Calculated properties

We ran HSE06@PBE on the YTaO4(100) surface [P21, no. 4] (5.1 Å film) and found that its theoretical band gap is 4.73 eV. As measured, bulk YTaO4 (phase not stated) has an optical gap of 5.0 eV (luminescence excitation spectrum).

When the Ba3Ge2(100) surface [P43212, no. 96] (9.4 Å film) is calculated with DFT (PBEsol), the theoretical band gap is 0.00 eV.

When the Al3As2Bi(100) surface [I-4m2, no. 119] (4.2 Å film) is calculated with LAK, the theoretical band gap is 1.34 eV.

We ran DFT (PBE) on the BaPb3(0001) surface [R-3m, no. 166] (5.7 Å film) and found that its theoretical band gap is 0.00 eV. In experiments on bulk BaPb3 (R-3m), the band gap is 0 eV (a metal, no gap).

When the InSb(100) surface [Imm2, no. 44] (11.2 Å film) is calculated with DFT (PBEsol), the theoretical band gap is 0.00 eV. Experimentally, bulk InSb (sphalerite, F-43m) has a band gap of 0.17 eV (300 K, direct).

We ran hybrid DFT (HSE06) on RbSrCl3 [Cmcm, no. 63] and found that its theoretical band gap is 6.50 eV.

We ran WC on ordered Al0.5Ga1.5O3 [Cm, no. 8] and found that its theoretical band gap is 2.56 eV. In the lab, Al0.5Ga1.5O3 (alloy, monoclinic beta, C2/m) shows a band gap of 5.15 eV (film, XPS energy loss onset).

We ran PBE+D3 on ilmenite CdSnO3 and found that its theoretical band gap is 1.14 eV. In experiments on it, the band gap is 3.07 eV (ilmenite).

We ran DFT (PBEsol) on the MgGeO3(001) surface [C2/m, no. 12] (6.2 Å film) and found that its theoretical band gap is 2.97 eV. Experiment gives bulk MgGeO3 (Pbca) an optical gap of 5.68 eV (polycrystal, 295 K, diffuse reflectance).

We ran DFT (PBEsol) on a (001) film of CdO (about 7 Å thick, with Mn for the outermost Cd) and found that its theoretical band gap is 0.00 eV.

We ran DFT (PBEsol) on the TaNbO5(100) surface [Pmn21, no. 31] (7.7 Å film) and found that its theoretical band gap is 2.47 eV.

We ran DFT (LDA) on AgGaBr4 [C2/m, no. 12] and found that its theoretical band gap is 0.81 eV.

We ran hybrid DFT (HSE06) on the ordered Ge0.75Si0.25(11-20) surface [P3m1, no. 156] (8.0 Å film, hydrogen-capped) and found that its theoretical band gap is 2.06 eV.

When Ge3Si3N8 [P-6] is calculated with rev-vdW-DF2, the theoretical band gap is 2.96 eV.

When the (11-20) surface of ZnSiN2 [P3m1] (4.6 Å film) is calculated with HSE06@PBE, the theoretical band gap is 2.53 eV.

When the Sn(001) surface [Cmce, no. 64] (9.7 Å film) is calculated with DFT (r2SCAN), the theoretical band gap is 0.00 eV. Experimentally, bulk Sn (α (gray tin), Fd-3m) has a band gap of 0.0 eV (zero-gap).

We ran DFT (LDA) on an ultrathin sheet of NbO2 [P63/mmc, no. 194] (1 layer) and found that its theoretical band gap is 0.00 eV. As measured, bulk NbO2 (I41/a) has a band gap of 0.88 eV.

We ran DFT (PBE) on the (11-20) surface of Sc2CSe [R3m] (5.7 Å film) and found that its theoretical band gap is 0.72 eV.

We ran DFT (PBE) on MgCdZn2Se4 [Pm] and found that its theoretical band gap is 1.10 eV.

When Hf3S5Te [R3, no. 146] is calculated with HSE06@PBE, the theoretical band gap is 1.39 eV.

When the (0001) surface plane of geikielite (MgTiO3) [R-3, no. 148] (9.2 Å film) is calculated with DFT (PBEsol), the theoretical band gap is 3.68 eV. In experiments on bulk MgTiO3 (R-3), the band gap is 3.7 eV (298 K).

We ran HSE06@PBE on GeHf3O8 [P-4m2, no. 115] and found that its theoretical band gap is 6.13 eV.

We ran GLLB-SC on ordered Ga0.75Al0.25N [Pmc21, no. 26] and found that its theoretical band gap is 3.63 eV. Experiment gives Ga0.75Al0.25N (alloy, amorphous) an optical gap of 4.1 eV (film, from transmission cutoff near 300 nm, UV-visible transmission).

When the KNa2AsO4(100) surface [I-42m, no. 121] (11.5 Å film) is calculated with DFT (r2SCAN), the theoretical band gap is 3.96 eV.

We ran DFT (PBE) on a (110) film of TaC (about 8 Å thick) and found that its theoretical band gap is 0.00 eV.

We ran DFT (r2SCAN) on BaSrTi2O6 [R3m, no. 160] and found that its theoretical band gap is 2.83 eV. Experiment gives Ba0.5Sr0.5TiO3 (alloy, Pm-3m) an optical gap of 3.96 eV (film).

When a (111)-oriented slab of SrBi3 (about 12 Å thick) is calculated with DFT (PBEsol), the theoretical band gap is 0.00 eV.

When GaS [R-3m, no. 166] is calculated with GLLB-SC, the theoretical band gap is 2.53 eV. As measured, GaS (3-layer polytype, R-3m) has a band gap of 2.55 eV (film, room-temperature photoluminescence).

We ran PBE0@PBE on the (010) surface of In2AlP2Sb [Imm2] (10.6 Å film) and found that its theoretical band gap is 1.63 eV.

When the MnVP2(100) surface [Pmn21, no. 31] (9.2 Å film) is calculated with AM05 (remark: doubtful), the theoretical band gap is 0.00 eV.

We ran rev-vdW-DF2 on an ultrathin sheet of ZrMoSe2Te2 [Cm, no. 8] (1 layer) and found that its theoretical band gap is 0.00 eV.

When the trigonal LiNbO3(11-20) surface (5.2 Å film) is calculated with HSE06@PBE, the theoretical band gap is 5.25 eV. As measured, bulk LiNbO3 (R3c) has an optical gap of 3.8 eV (single crystal, approximate, absorption edge at 330 nm).